Simulation summary

## TaZr2HfO8 (#38)
r²SCAN results
remark: doubtful: a missing or small moment may come from starting with too little spin, or none
DOS near E_F (about ±0.4 eV): 0.332 states/eV per atom

## Zr2HfGeO8 (#115)
r²SCAN results
theoretical smallest direct gap: 1.540 eV

## yttrium oxytelluride (#139), (001) in-plane biaxial strain of +2%, no out-of-plane cell relaxation
GGA-PBEsol results
min. optical phonon freq. at Γ (imag. as negative): 56.32 1/cm
average high-frequency dielectric constant: 7.378
orientationally averaged refractive index in the long-wavelength limit: 2.716
signed birefringence (n_ε − n_ω): -0.425

## rock salt columbium carbide
r²SCAN+rVV10 results
DOS near E_F (about ±0.2 eV): 0.360 states/eV per atom
average v_F: 8.301 10⁵ m/s
Hill-averaged shear modulus G_H: 207.1 GPa
Young's modulus E in the Hill approximation: 509.7 GPa
second-order elastic constant C11: 674.7 GPa
second-order elastic constant C12: 135.7 GPa
measured: shear modulus 198 GPa (room-temperature experiment of Brown et al. 1966), Young's modulus 580 GPa, C11 620 GPa (rock salt, single crystal), C12 200 GPa (rock salt, single crystal)

## ZnHg2S2Se (#156)
r²SCAN+rVV10 results
min. optical phonon freq. at Γ (imag. as negative): 16.43 1/cm

## Bi2Al2Li3 (#12), -2.4% equibiaxial strain in (100)
GGA-PBEsol results
atomic volume: 22 Å^3/atom

## In2GeSiO7 (#8)
SevenNet-0 (machine-learned potential) results
min. optical phonon freq. at Γ (imag. as negative): 93.99 1/cm

## InBP2 (R3m), -1% biaxial strain in the (0001) plane
DFT-LDA results
theoretical band gap: 0.0 eV